First-principles data

* La7YO12 (space group Pm): hybrid DFT (HSE06) lattice parameter a 6.248 Å, unit-cell parameter b 3.555 Å, c-axis lattice parameter 13.89 Å, mass density 6.744 g cm⁻³, average distance from each atom to its closest neighbor 2.381 Å, β (conventional cell) 90.88 degrees
* tetragonal NaCuHgSiS₄ (space group I-4, No. 82): HSE12s calculated lowest direct band-gap energy E_dir 2.207 eV, orientationally averaged effective hole mass (harmonic average) 1.465 m0
* Cd3Pb3Se2Te4 (space group Cm): MACE-MPA-0 (machine-learned potential) (remark: without LO-TO splitting) maximum zone-center phonon frequency (no LO-TO splitting) 168 1/cm
* orthorhombic Sc₃Sb₂Se (space group Immm, No. 71): DFT (PBEsol) volume per atom 22.9 Å3/atom
* orthorhombic Ga₄Al₃Sb₂As₅ (space group Imm2, No. 44): DFT (PBEsol) CBM effective mass 0.04 m0
* hexagonal EuCu (space group P6₃/mmc, No. 194): SevenNet-l3i5 (machine-learned potential) E_form -0.15 eV/atom
* rhombohedral In₆AlAs₆Sb (space group R3m, No. 160): SevenNet-l3i5 (machine-learned potential) E_form -0.22 eV/atom
* tetragonal Lu₃Ru₂Al (space group P4/mmm, No. 123), biaxially strained by -2.4% in the (001) plane: mBEEF DOS within ~0.2 eV of E_F 0.506 states/eV per atom
* orthorhombic Fe₂Ru₅Si (space group Pbam, No. 55): MACE-MPA-0 (machine-learned potential) (remark: not the ground state) E_form -0.07 eV/atom
* monoclinic VReSe₃Te (space group Pm, No. 6): r²SCAN+D3(BJ) DOS within ~0.2 eV of E_F 0.339 states/eV per atom
* tetragonal Fe₂Pt₅Zn (space group I4/mmm, No. 139), ferromagnetic order: PBEsol+SOC magnetic moment 0.83 μB/atom
* triclinic C₅H₁₆N₂O₁₀P₂ (space group P-1, No. 2), at 2 GPa: r²SCAN+D3(BJ) (remark: doubtful: the cell isn't fully relaxed) volume per atom 7.9 Å3/atom [observed: C5H16N2O10P2 (P-1) at ambient pressure: volume 8.76 Å³/atom (193 K, diffraction)]
* tetragonal Zr₃W₂ (space group I4/mmm, No. 139): DFT-LDA DOS within ~0.2 eV of E_F 1.430 states/eV per atom
* tetragonal NbMoCu₂Al₄ (space group P-4m2, No. 115): hybrid DFT (HSE06) calculated bandgap energy 0.00 eV
* AuVS2 (space group R-3m), at 15 GPa: SG4 DOS within ~0.2 eV of E_F 0.359 states/eV per atom, average v_F 4.113 10⁵ m/s
* PbMgSe2 (space group P4/mmm), P-1 order with 67% unlike pairs: DFT (PBEsol) energy relative to the ordered C2/m structure 63.74 meV atom⁻¹